DFT results

Calculations on CuAu-I ordered InGaAs2 with DFT-HSE06 yield a calculated direct gap Eg,dir of 0.712 eV. When Ga0.5In0.5As (alloy, F-43m) is measured, the band gap is 0.75 eV. Calculations on tetragonal CsRbPb2Br6 (space group P4/mmm) (same cell size and shape as CsRbPb2I6) with DFT-PBEsol yield a calculated direct gap Eg,dir of 2.017 eV. With DFT-r2SCAN, we obtain for trigonal InGaAlN3 (space group P3m1) (under biaxial strain of +2.25% in the (0001) plane) a calculated direct gap Eg,dir of 1.003 eV. Calculations on Se (space group R-3) with DFT (LDA) yield a calculated direct gap Eg,dir of 1.264 eV. Measurements on Se (P3221) find a smallest direct gap of 1.95 eV (at an unstated temperature).